DFT results

formula & space group & system & theory & remark & result & observed \\
\hline
w-Al0.75Sc0.25N:Lu with Lu at 2.08% of cation sites & - & zero stress, single Al35Sc12LuN48 SQS, lowest-energy unconstrained switching path found, 48 f.u. reversed & HSE06 on r²SCAN+rVV10 geometries & - & calculated band gap (at the transition state) 4.1 eV & - \\
GaN (wurtzite), O content 6.25% of anion sites, compensating cation vacancies 2.08% of cation sites & - & unstrained Ga47N45O3 supercell & r²SCAN+rVV10 & the same calculation in HSE06 missed its lab check & calculated band gap (counting any defect levels) 1.8 eV & - \\
a (001) superlattice of rock-salt MgO and BeO & - & 2 and 1 cation planes in turn, stress-free, space group Cc & HSE06 on r²SCAN+rVV10 geometries & not checked against measurements; the rock-salt cell is probably only metastable; functionals give different forms of the rock-salt cell; functionals give different space groups & calculated band gap 6.4 eV & - \\
monoclinic (P21/c) HfO2 with Dy on 18.8% of the cation sites and compensating vacancies on 4.69% of the O sites & - & stress-free, one quasi-random Hf26Dy6O61 cell & HSE06 & not checked against measurements; 4f levels left out & calculated band gap (counting any defect levels) 5.4 eV & - \\
sphalerite-structure Ga0.75Sc0.25N:Y (12.5 at.% of cations) & - & 0 GPa, Ga30Sc12Y6N48 quasirandom supercell, single configuration & HSE06 on r²SCAN+rVV10 geometries & this method missed its lab check & calculated band gap (counting any defect levels) 3.4 eV & - \\
Sm-doped m-HfO2 (P21/c), 12.5 cat% Sm, with 3.12% compensating O vacancies & - & 0 GPa, Hf28Sm4O62 quasirandom supercell, single configuration & HSE06 & not checked against measurements; 4f levels left out & calculated band gap (counting any defect levels) 5.3 eV & - \\
polar orthorhombic (Pca21) HfO2 with Dy on 6.25% of the cation sites and compensating vacancies on 1.56% of the O sites & - & stress-free, one quasi-random Hf30Dy2O63 cell, uniform polarization reversal with oxygen crossing the cation planes, through Pbcm & HSE06 on r²SCAN+rVV10 geometries & 4f levels left out & calculated band gap (at the transition state) 4.8 eV & - \\
planar-constrained hexagonal h-Ga0.75Sc0.25N with 8.33% of the cations replaced by Al & - & 0 GPa, Ga32Sc12Al4N48 quasirandom supercell, single configuration & HSE06 on r²SCAN+rVV10 geometries & this method missed its lab check & calculated band gap (counting any defect levels) 2.9 eV & - \\
nonpolar orthorhombic Pbcn HfO2 co-doped with 12.5 cat.% Gd and 6.25 cat.% Ti and charge-compensated by vacancies on 3.12% of the oxygen sites & - & 0 GPa, Hf26Gd4Ti2O62 quasirandom supercell, single configuration & HSE06 on r²SCAN+rVV10 geometries & not checked against measurements; 4f levels left out & calculated band gap (counting any defect levels) 4.9 eV & - \\
rutile (100) TiO2/SnO2 SL & - & 1/3 cation-layer period, stress-free, P2 symmetry & DD-PBE0 on r²SCAN+rVV10 geometries & not checked against measurements & calculated band gap 3.7 eV & - \\
a bilayer of α-In2Se3 (fourfold side down) on α-In2Se3 (fourfold side up) in AcBbA BcCaB stacking & - & at +2% biaxial strain, sites lettered from the bottom, anions in capitals & HSE06 on r²SCAN+rVV10 geometries & not checked against measurements; a layer's own planes slip at some shifts, so it may keep its form only by symmetry & calculated band gap 1.2 eV & - \\
polar orthorhombic HfO2 (space group 29) with a cation-site Ce fraction of 6.25% & - & on a (001) polar-phase template at -2% epitaxial strain, in its own energetically favored orientation, one Hf30Ce2O64 quasirandom configuration & HSE06 on r²SCAN+rVV10 geometries & not checked against measurements & calculated band gap (counting any defect levels) 4.0 eV & - \\
strontium tin oxide (Sr2SnO4) & P42/ncm, #138 & - & LDA & this method missed its lab check & calculated band gap 3.2 eV & Sr2SnO4 (Cmce): optical gap = 4.6 eV (roughly, at an unstated temperature, by optical absorption) \\
w-ZnO:Mg with Mg at 33.3% of cation sites & - & (0001) layer, 0% biaxial strain, one quasi-random Zn32Mg16O48 structure, lowest polarization-inversion path found with no constraint on the path, 48 formula units & HSE06 on r²SCAN+rVV10 geometries & - & calculated band gap (at the transition state) 3.3 eV & - \\
w-GaN:La with La at 8.33% of cation sites & - & film orientation (0001), biaxial strain 0%, one Ga44La4N48 SQS, switching path: uniform, via layered hexagonal & HSE06 on r²SCAN+rVV10 geometries & - & calculated band gap (at the transition state) 2.8 eV & - \\
heterostructure of monolayer Bi2Se3 on polar monolayer α-In2Se3 & - & cells: 1×1 on 1×1, polar layer: strained to match, dipole toward Bi2Se3, fourfold side at the interface & HSE06 on r²SCAN+rVV10 geometries & not checked against measurements & calculated band gap 0.8 eV & - \\
polar orthorhombic HfO2 (space group 29) with a cation-site C fraction of 6.25% & - & fully relaxed, one Hf30C2O64 SQS, uniform switching through the tetragonal P4_2/nmc structure & HSE06 on r²SCAN+rVV10 geometries & the tetragonal structure is no minimum here, so the path may pass by others & calculated band gap (at the transition state) 5.8 eV & - \\
monoclinic Hf0.5Zr0.5O2 of space group P21/c doped with Y (6.25% of cation sites) and Sc (6.25% of cation sites), compensated by vacancies on 3.12% of O sites & - & 0 GPa, Hf14Zr14Y2Sc2O62 quasirandom supercell, single configuration & r²SCAN+rVV10 & not checked against measurements & calculated band gap (counting any defect levels) 4.1 eV & - \\
Gd-doped m-HfO2 (P21/c), 12.5 cat% Gd, with 3.12% compensating O vacancies & - & on a (001) polar-phase template at 0% epitaxial strain, in its own energetically favored orientation, one Hf28Gd4O62 quasirandom configuration & LDA & not checked against measurements; 4f levels left out & calculated band gap (counting any defect levels) 3.7 eV & - \\
polar o-HfO2 co-doped on the cation sublattice with La (6.25%) and Ta (6.25%) & - & 0 GPa, Hf28La2Ta2O64 quasirandom supercell, single configuration & r²SCAN+rVV10 & not checked against measurements & calculated band gap (counting any defect levels) 4.2 eV & - \\
perovskite phase of BaTiO3 & - & epitaxial (001) film fully strained on SrRuO3, P4mm phase & DD-PBE0 on r²SCAN+rVV10 geometries & not checked against measurements & calculated band gap 3.4 eV & - \\
NdAlO3 in its ilmenite form & - & sp. gr. R-3, zero applied stress & HSE06 on r²SCAN+rVV10 geometries & not checked against measurements; the ilmenite-type cell's phonons weren't tested; 4f levels left out & calculated band gap 5.7 eV & - \\
Ga/Ta co-substituted Hf0.5Zr0.5O2 (monoclinic, P21/c) with cation fractions of 12.5% and 12.5%, respectively & - & 0 GPa, Hf12Zr12Ga4Ta4O64 quasirandom supercell, single configuration & HSE06 on r²SCAN+rVV10 geometries & not checked against measurements & calculated band gap (counting any defect levels) 4.9 eV & - \\
nonpolar layered hexagonal Al0.67Sc0.33N with its layers held flat and beryllium substituting for 2.08% of the cations and oxygen for 2.08% of the anions & - & 0 GPa, Al31Sc16BeN47O quasirandom supercell, single configuration & HSE06 on r²SCAN+rVV10 geometries & this method missed its lab check & calculated band gap (counting any defect levels) 2.8 eV & - \\
perovskite-phase SrHfO3 with Mg occupying 1 of the Sr sites in 8 formula units & - & stress-free, space group Pm & HSE06 on r²SCAN+rVV10 geometries & not checked against measurements & calculated band gap 5.8 eV & - \\
rutile TiO2 with 2 B for Ti and 1 O vacancy in 8 formula units & - & lowest arrangement found, stress-free, space group P1 & DD-PBE0 on r²SCAN+rVV10 geometries & not checked against measurements; the rutile cell is probably only metastable & calculated band gap 4.0 eV & - \\
Cr-doped tetragonal (P42/nmc) HfO2 with Cr on 12.5% of cation sites and compensating vacancies on 3.12% of O sites & - & 0 GPa, Hf28Cr4O62 quasirandom supercell, single configuration & LDA & not checked against measurements; the tetragonal cell is distorted, and is tetragonal only on average & calculated band gap (counting any defect levels) 0.2 eV & - \\
cation–anion codoped Pca2₁ HfO2 (Nb on 6.25% of cation sites, N on 3.12% of anion sites) & - & fully relaxed, one Hf30Nb2O62N2 SQS, uniform shift-across (SA) switching path through Pbcm, O passing through the cation planes & HSE06 on r²SCAN+rVV10 geometries & - & calculated band gap (at the transition state) 4.6 eV & - \\
zinc blende Al0.67Sc0.33N with Mg on 6.25% of the cation sites and compensating vacancies on 2.08% of the N sites & - & stress-free, one quasi-random Al29Sc16Mg3N47 cell & HSE06 on r²SCAN+rVV10 geometries & this method missed its lab check & calculated band gap (counting any defect levels) 2.5 eV & - \\
(21-30)-oriented 180° domain wall in BN with the wurtzite structure & - & stepped IDB* (a kink each 2½ cells), propagating through movement of those kinks, under +4% c-plane biaxial strain & r²SCAN+rVV10 & not checked against measurements; small changes of the gap are unreliable & calculated band gap (of a single domain, on the supercell's k-mesh) 5.9 eV; calculated band gap (with the walls, on the supercell's k-mesh) 5.9 eV; valence band edge relative to a single domain's -0.01 eV; conduction band edge relative to a single domain's 0.00 eV & - \\
wurtzite GaN co-doped with Ca (25% of cation sites) and Zr (25% of cation sites) & - & 0 GPa, Ga24Ca12Zr12N48 quasirandom supercell, single configuration & HSE06 & this method missed its lab check & calculated band gap (counting any defect levels) 2.5 eV & - \\
Ge-doped rutile TiO2 (1 Ge replacing Ti in 8 formula units) & - & (101) film coherently strained to MoO2, space group P1 & r²SCAN+rVV10 & not checked against measurements & calculated band gap 2.5 eV & - \\